- ordered Mg0.5Hg0.5Se5 (space group C2/m): SCAN (remark: doubtful: it includes the strain energy of another functional's geometry) energy of formation -0.1 eV per atom
- α-calcium difluoride, -0.5% uniaxial strain along [001]: DFT-PBE volume 14 Å³ per atom [expt.: unstrained CaF2 (Fm-3m): volume 13.58 Å³/atom (diffraction)]
- NbAlPb2O6 (space group P4/mmm), +3.6% biaxial strain in the (110) plane: MACE-MPA-0 (machine-learned potential) energy relative to the unstrained cell 29.19 meV/atom, mean in-plane stress, positive in tension 9.683 GPa
- In3AlN4 (space group C2/m): MACE-MPA-0 (machine-learned potential) volume 12 Å³ per atom